{"compound": "Zn2CoMnO4", "space_group": "Pc", "method": "r2SCAN+U+rVV10", "computed minimum vertical gap between the valence and conduction bands [eV]": 1.03}
{"compound": "Ba2 Ge1 Hf1 O6", "space_group": "Fm-3m", "method": "HSE06", "computed Eg [eV]": 5.91}
{"compound": "Cs2 I5 Li3", "space_group": "C2/m", "method": "r²SCAN", "calculated density [g cm⁻³]": 3.87, "formation energy with respect to competing phases [meV/atom]": 5, "atomization energy per atom [eV/atom]": 2.79}
{"compound": "Bi2 O5 Se1", "space_group": "Cc", "method": "r²SCAN", "optical dielectric constant calculated with r2SCAN": 5.59}
{"compound": "Br2 O1 Si1", "space_group": "I-4", "method": "HSE06", "computed Eg [eV]": 6.08}
{"compound": "Mn4Co5Sn", "space_group": "R-3m", "method": "PBE", "maximum atomic magnetic moment μ_max [Bohr magnetons]": 2.93, "magnetisation μ0M [T]": 1.61, "magnitude of the spin polarization at the Fermi level [%]": 100, "FM stabilisation energy against the most favourable competing order [meV per magnetic atom]": 97}
{"compound": "Mn1 P1", "space_group": "P4/nmm", "method": "r²SCAN", "maximum atomic magnetic moment μ_max [Bohr magnetons]": 3.32, "magnetisation μ0M [T]": 0.00, "magnitude of the spin polarization at the Fermi level [%]": 0.0, "FM stabilisation energy against the most favourable competing order [meV per magnetic atom]": -180, "experimental value": "Mn1 P1 (Mn1 P1 type, Pnma): saturation moment per atom 0.65 μB (saturation magnetisation); Mn1 P1 (Pnma): ordered moment 1.29 μB (for Mn)"}
{"compound": "Be1 Li1 P1", "space_group": "F-43m", "method": "r²SCAN", "average volume per atom [Å^3/atom]": 12.9, "experimental value": "Be1 Li1 P1 (P4/nmm): volume 13.15 Å³/atom (diffraction)"}
{"compound": "C2 N2 Pt1 Zn1", "space_group": "Cmcm", "method": "PBEsol", "calculated density [g cm⁻³]": 5.46, "density of states at the Fermi level [per eV per atom]": 0.06}
{"compound": "CaAlBO4", "space_group": "I-4", "method": "HSE06", "net magnetic moment μ [μB/atom]": 0.00}
{"compound": "Cl4 O4 Ta1 Tc1", "space_group": "Cmm2", "method": "r2SCAN+rVV10", "computed monolayer Eg,dir − Eg [eV]": 0.03, "monolayer ionization potential [eV]": 8.35, "vacuum-level shift from one side of a freestanding layer to the other [eV]": 0.00, "computed ΔEg (free-standing 1L − bulk) [eV]": 0.16, "net sheet magnetisation of a free-standing layer [μB per nm²]": 0}
{"compound": "Ba3N2(CN2)2", "space_group": "C2/m", "method": "r2SCANh", "net magnetic moment μ [μB/atom]": 0.00}
{"compound": "C2 P1 S2 Ta5", "space_group": "P3m1", "method": "r²SCAN", "calculated density [g cm⁻³]": 10.98, "formation energy with respect to competing phases [meV/atom]": 22, "atomization energy per atom [eV/atom]": 7.36, "density of states at the Fermi level [per eV per atom]": 0.22}
{"compound": "Li5HF6", "space_group": "P1", "method": "an optimally tuned hybrid", "computed Eg [eV]": 14.10}
{"compound": "Li1 Mn1 Ni1 Sn1", "space_group": "F-43m", "method": "r²SCAN", "maximum atomic magnetic moment μ_max [Bohr magnetons]": 3.91, "magnetisation μ0M [T]": 0.83, "magnitude of the spin polarization at the Fermi level [%]": 30, "FM stabilisation energy against the most favourable competing order [meV per magnetic atom]": 149.9}
{"compound": "BiCdO2Br", "space_group": "Cmcm", "method": "r2SCANh", "net magnetic moment μ [μB/atom]": 0.00}
{"compound": "B4 La1 Rh4", "space_group": "P42/n", "method": "r²SCAN", "calculated density [g cm⁻³]": 8.56, "formation energy with respect to competing phases [meV/atom]": 19, "atomization energy per atom [eV/atom]": 6.26, "density of states at the Fermi level [per eV per atom]": 0.28}
{"compound": "Nb2Pd3Be12Ga2", "space_group": "R-3m", "method": "r²SCAN", "computed Eg [eV]": 0.00}
{"compound": "Ac2 Ag1 Hg1", "space_group": "Fm-3m", "method": "r²SCAN", "average volume per atom [Å^3/atom]": 31.9}
{"compound": "A15 Nb3Au", "method": "PBE", "net magnetic moment μ [μB/atom]": 0.00}
{"compound": "Bi1 F2 S2 Sb1", "space_group": "P21", "method": "r2SCAN+D4", "calculated density [g cm⁻³]": 5.70, "formation energy with respect to competing phases [meV/atom]": 88}
{"compound": "Hf2 Ir2 Pt1 Zn1", "space_group": "P-3m1", "method": "r²SCAN", "heat of formation [eV/atom]": -0.86}
{"compound": "C1 Ce1 Si2 Ti2", "space_group": "P4/mmm", "method": "r²SCAN", "calculated density [g cm⁻³]": 5.11, "atomization energy per atom [eV/atom]": 5.88, "density of states at the Fermi level [per eV per atom]": 0.539}
{"compound": "S1 Se1 Sn1", "space_group": "P3m1", "method": "HSE06", "computed Eg [eV]": 1.76, "experimental value": "S1 Se1 Sn1 (alloy, P-3m1): band gap 1.59 eV (nanostructure, diffuse reflectance)"}
{"compound": "Cd1 H4 O4 Zn1", "space_group": "Pm", "method": "r2SCAN+D4", "net magnetic moment μ [μB/atom]": 0.00}
{"compound": "K3 Sb1", "space_group": "P63/mmc", "method": "HSE06", "computed Eg [eV]": 0.98, "experimental value": "band gap 1.1 eV (hexagonal, Na3As type, n-type)"}
{"compound": "Ac3 Te6 Y1", "space_group": "R-3c", "system": "compare: mixture", "method": "RPBE", "volume V from the Hammer–Hansen–Nørskov functional (RPBE) [Å^3/atom]": 37.36, "RPBE formation energy [eV/atom]": -1.514}
{"compound": "Ag1 Li1 Te1", "space_group": "P4/nmm", "method": "HSEsol", "average volume per atom [Å^3/atom]": 21.4}
{"compound": "Sb4 Y2 Zn1", "space_group": "I-4m2", "system": "treated as non-magnetic", "method": "r²SCAN", "average volume per atom [Å^3/atom]": 26.6}
{"compound": "Be2 Cr1 H1 O4", "space_group": "R-3m", "method": "r2SCAN+rVV10", "average volume per atom [Å^3/atom]": 7.5}
{"compound": "Cr2O3(AsO4)", "space_group": "P-1", "method": "r2SCAN+U", "heat of formation [eV/atom]": -1.71}
{"compound": "Ag1 Eu1 Lu1 Te3", "space_group": "Cmcm", "method": "r2SCAN+rVV10", "calculated density [g cm⁻³]": 7.77, "formation energy with respect to competing phases [meV/atom]": 4, "atomization energy per atom [eV/atom]": 4.27}